{"compound": "Al6PAs5", "space_group": "P-4m2, tetragonal", "system": "P = 3 GPa", "method": "evGW0@r2SCAN", "calculated minimum direct band gap [eV]": 2.023}
{"compound": "Zn2Cd2STe3", "space_group": "C2", "method": "r2SCAN+D4+SOC", "volume per atom [Å³/atom]": 28.7}
{"compound": "ordered Mg0.5Zn1.5Pd", "space_group": "P6/mmm, hexagonal", "method": "HSE06", "lowest ω_opt(Γ) (< 0 if imaginary) [cm⁻¹]": 26.66}
{"compound": "Y2In2Se3S3", "space_group": "P1, triclinic", "method": "BEEF-vdW", "effective mass of electrons [m₀]": 0.31}
{"compound": "TiTa2Mo", "space_group": "P4/mmm, tetragonal", "method": "N12", "volume per atom [Å³/atom]": 16.7}
{"compound": "Zr4AuCu", "space_group": "Cmmm, orthorhombic", "method": "PBEsol", "calculated band-gap energy [eV]": 0.00}
{"compound": "BaAl2Ga2", "space_group": "I4/mmm, tetragonal", "method": "rev-vdW-DF2", "volume per atom [Å³/atom]": 22.9}
{"compound": "BaSiP2O8", "space_group": "C2/m", "system": "-3% uniaxial strain along [010], other dimensions held", "method": "r2SCAN", "remark": "without LO-TO splitting", "highest optical phonon frequency at Γ [cm⁻¹]": 1236}
{"compound": "ordered Sn0.6Ge0.1Si0.3", "space_group": "R3m, rhombohedral", "method": "LDA", "remark": "doubtful: it includes the strain energy of another functional's geometry", "formation energy from the elements [eV/atom]": 0.14}
{"compound": "Mo6GaSi", "space_group": "Pm-3", "method": "r2SCAN", "ρ(300 K) [μΩ-cm]": 18.1}
{"compound": "IrPS", "space_group": "P213, cubic", "system": "uniaxially strained by +1.2% along [001]", "method": "HSE06", "remark": "without LO-TO splitting", "highest optical phonon frequency at Γ [cm⁻¹]": 489}
{"compound": "Pb2CaBiBr2Cl", "space_group": "P4/mmm, tetragonal", "method": "LDA", "incompressibility [GPa]": 37}
{"compound": "TiWRuC", "space_group": "P-6m2, hexagonal", "method": "SevenNet-l3i5 (machine-learned potential)", "volume per atom [Å³/atom]": 12.7}
{"compound": "ordered HgSe0.75Te0.25", "space_group": "R-3m, rhombohedral", "method": "PBEsol", "lowest ω_opt(Γ) (< 0 if imaginary) [cm⁻¹]": -27.82}
{"compound": "BaS", "space_group": "R3m, rhombohedral", "observed": "BaS (Fm-3m): volume 32.58 Å³/atom (diffraction)", "method": "HSE06", "volume per atom [Å³/atom]": 32.7}
{"compound": "Nd3InN", "space_group": "Pm-3m", "method": "PBEsol+U+SOC", "magnetic moment [μ_B/atom]": 1.82}